compound  space group  case  method  remark  result  experiment
RuPdGa2  -  (110) film, about 9 Å thick, with Sn for the outermost Ga  HISS  -  D(E) averaged from about 0.2 eV below to about 0.2 eV above EF 0.290 states/eV per atom  -
monoclinic Ni2Pt2Pd2Fe3  Cm, #8  -  optB88-vdW  -  magnetization M 1.28 μ_B/atom  -
monoclinic ZnInLaTe3  P2_1/m, #11  -  HSE  -  calculated lowest direct band-gap energy E_dir 1.235 eV; orientationally averaged effective hole mass (harmonic average) 0.427 m_e  -
orthorhombic VTi3N4  Cmmm, #65  neutral Vac_V defect, 32-site supercell  LDA  -  D(E) averaged from about 0.4 eV below to about 0.4 eV above EF 0.457 states/eV per atom  -
L12 Pt3Sn  -  substitutional Re on the Sn site, 1 out of 8  PET-OMat-S (machine-learned potential)  -  substitutional energy 2.11 eV  -
ScPdP  P31m  Au substituting for Pd, 1 in 9  r²SCAN+SOC  doubtful: it includes the strain energy of another functional's geometry  substitutional energy 1.18 eV  -
trigonal Fe2TiBa3O9  P-3m1, #164  neutral Li_i defect, 30-atom host supercell, chemical potentials taken from the elemental phases  r²SCAN  -  ΔEf -1.21 eV  -
tetragonal La5Ca  P4/mmm, #123  (110) slab, film thickness 10.3 Å  HSE  -  calculated Eg 0.00 eV  -
rhombohedral RhLiNa2Cl6  R3, #146  neutral Rh_Na defect (site 2 of 2), 30-site supercell  HSE  -  calculated largest energy gap near the Fermi level 2.113 eV; calculated occupied-unoccupied gap 2.113 eV; total magnetization of the cell 2 μ_B; largest on-site spin moment 0.793 μ_B  -
tetragonal GaZn2Rh  P4/mmm, #123  neutral V_Ga defect, 32-atom host supercell, chemical potentials taken from the elemental phases  r²SCAN  doubtful  ΔEf 0.75 eV  -
tetragonal NiRhLaP2  P4/nmm, #129  (100) slab, film thickness 12.2 Å  HISS  -  vacuum work function 3.89 eV  -
tetragonal Mo6NbTa  P4/mmm, #123  neutral Nb_Ta defect, 32-site supercell  mBEEF  -  D(E) averaged from about 0.4 eV below to about 0.4 eV above EF 0.519 states/eV per atom  -
B8P2As2BiSb3  Pm  -  revTPSS  doubtful: it includes the strain energy of another functional's geometry  formation energy 0.29 eV atom⁻¹  -
cubic manganese sesquioxide  -  -  rMGGAC  -  largest on-site spin moment 3.888 μ_B  Mn2O3 (Pbca): ordered moment = 3.5 μB (for Mn, 2 K, neutron powder diffraction)
trigonal Cd2PbSTe2  P3m1, #156  (11-20) slab, film thickness 11.7 Å  r²SCAN  -  γ_surf 0.21 J/m2  -
tetragonal NbZrSb  I4/mmm, #139  -  PET-OMAD-S (machine-learned potential)  -  elastic constant C44 36.48 GPa; Poisson's ratio (Voigt–Reuss–Hill average) 0.380  -